Calculations on diphosphorus triselenide (P2Se3) [No. 14] with HSE06@PBE yield a calculated band gap of 1.5 eV.

With r²SCAN, we obtain for cadmium pyrovanadate (Cd2V2O7) [No. 12] (-3.6% equibiaxial strain in (001)) a lattice constant a of 6.805 Å, a lattice constant b of 8.737 Å, a lattice constant c of 5.196 Å, a density of 4.808 g/cm³, a mean distance to the nearest neighbour of 1.805 Å and a shortest distance from O to its first shell of neighbours of 1.704 Å. Measurements on Cd2V2O7 (C2/m) find a = 7.079, c = 4.976 Å (powder X-ray diffraction, on the paper's own axes).

With r²SCAN, we obtain for In2O3 [P3121] a volume of 12 Å³/atom. As measured, In2O3 (R-3c) has a volume of 12.61 Å³/atom (diffraction).

With GGA-PBEsol, we obtain for NbSiBi [No. 129] a bulk modulus of 126 GPa.